{"formula": "Ti2CS", "sg": "P6_3/mmc, No. 194", "case": "(0001) in-plane biaxial strain of -1%", "xc": "PBEsol", "volume [Å³/atom]": 11.9, "experiment": "unstrained Ti2CS (P63/mmc): volume 12.49 Å³/atom (diffraction)"}
{"formula": "ScTlSe2", "sg": "R-3m, No. 166", "xc": "rev-vdW-DF2", "volume [Å³/atom]": 25.8}
{"formula": "InAlPAs", "sg": "P3m1, No. 156", "case": "(0001) in-plane biaxial strain of +0.75%", "xc": "PET-MAD-S 1.6+D3(BJ) (machine-learned potential)", "volume [Å³/atom]": 24.2}
{"formula": "ScInGaN3", "sg": "P3m1", "xc": "r²SCAN", "volume [Å³/atom]": 11.1}